Calculated properties

| crystal | symmetry | case | method | calculated band gap [eV] | measured |
|---|---|---|---|---|---|
| C6Ge3Si2Sn | Cm, #8 | - | PBEsol | 1.07 | - |
| Br2InNbP2 | Pm, #6 | - | HSE06@PBE | 0.50 | - |
| ordered Sc0.75In0.25N | Pm-3m, #221 | - | PBE | 0.54 | - |
| NTaV | P4/nmm, #129 | (1 0 0) surface, 4.6 Å slab | r2SCAN | 0.00 | - |
| BiCsF6 | R-3, #148 | (11-20) surface, 12.0 Å slab | HSE06@PBE | 5.37 | - |
| CdCl2 | R-3m, #166 | nanosheet, 3 monolayers | HSE06@PBE | 4.94 | bulk CdCl2 (R-3m): band gap 6.4 eV (single crystal, near-normal-incidence reflectance) |
| B3 AlP | - | (1 1 0) surface, 5.8 Å slab | SCAN | 0.58 | bulk AlP (sphalerite, F-43m): band gap 2.5 eV (298 K) |
| W3NbSe2Te6 | Pm | - | LDA | 0.00 | - |